Computed values

compound	symmetry	system	functional	result	experiment
HfGeO$_{4}$(001)	P2/c	t$_{film}$ = 4.9 Å	HSEsol	ionisation energy 6.95 eV	-
BaSi$_{2}$	Fddd	-	PET-OMat-S (machine-learned potential)	V/N 25.8 Å³ per atom	BaSi2 (P-3m1): volume = 25.20 Å³/atom (diffraction)
ordered Mg$_{0.5}$Zn$_{0.5}$Cl$_{2}$	C2/m	-	PET-OMAD-S+D3(BJ) (machine-learned potential)	lowest zone-centre optic mode frequency (negative when imaginary) 89.33 cm⁻¹	-
VNbN$_{2}$(11-20)	P-6m2	t$_{film}$ = 8.5 Å	PBEsol	average nearest-neighbor distance 2.028 Å; distance between the top and bottom atomic planes of the slab 7.100 Å; smallest interatomic separation 1.897 Å	-
ordered Si$_{1.5}$Ge$_{0.5}$C(100)	I-4m2	t$_{film}$ = 8.2 Å	PBE	workfunction 4.58 eV	-
MnP-type WP	Pnma	-	PBE	electronic DOS in a window of about ±0.2 eV centered on the Fermi energy 0.411 states/eV per atom	-
Si$_{2}$N$_{2}$O(010)	Cmc2$_{1}$	t$_{film}$ = 8.3 Å	PBE0@PBE	computed direct band gap 5.327 eV	-
AuCu$_{3}$Sn$_{4}$(10-10)	P-3m1	t$_{film}$ = 7.4 Å	PBEsol	electronic DOS in a window of about ±0.2 eV centered on the Fermi energy 0.540 states/eV per atom	-